| crystal | space group | method | remark | heat of formation [eV atom⁻¹] | measured |
|---|---|---|---|---|---|
| B2 RuTi | Pm-3m, #221 | PET-OMAD-S (machine-learned potential) | - | -0.7 | formation enthalpy -154 kJ/mol (by calorimetry) |
| rhombohedral PbCdSeTe | R3m, #160 | r2SCAN meta-GGA | - | -0.5 | - |
| tetragonal potassium lanthanum iridium oxide KLaIrO4 | I4mm, #107 | BLYP | doubtful: it includes the strain energy of another functional's geometry | -1.9 | - |
| trigonal HfSi4C5 | P3m1, #156 | DFT (PBE) | doubtful: it includes the strain energy of another functional's geometry | -0.1 | - |